formula; symmetry; case; functional; result; experiment
tin platinum sulfide (SnPtS4); P-3m1; ε_[1-100] = +4.5%, uniaxial; SCAN0; calculated min. direct gap 2.847 eV; -
SiO2 (silicon dioxide); C222_1; -; r2SCAN; "lattice parameter a 4.937 Å; lattice parameter b 8.819 Å; cell parameter along the c axis 8.216 Å; density 2.231 g/cc; mean nearest-neighbour (NN) spacing 1.607 Å; minimum first-shell coordination distance d_min of O 1.602 Å"; a = 5.034, b = 8.755, c = 8.212 Å (diffraction, on the paper's own axes), density = 2.26 g/cm³ (α-tridymite, natural mineral)
Al3PN2; P3m1; -; PET-OMAD-S (machine-learned potential); "stiffness matrix element C44 63.14 GPa; VRH Poisson's ratio 0.285; theoretical Vickers hardness (H_v, empirical model) 10.29 GPa; polycrystalline longitudinal elastic wave velocity v_l 8.797 km/s; shear sound speed (polycrystalline) 4.827 km/s; θ_D from elastic constants 677.2 K"; -
barium beryllium nitride (Ba2BeN2); I4/mmm; ε_[100] = -1.5%, uniaxial; PBEsol+D3(BJ); average volume per atom 19.0 Å3/atom; -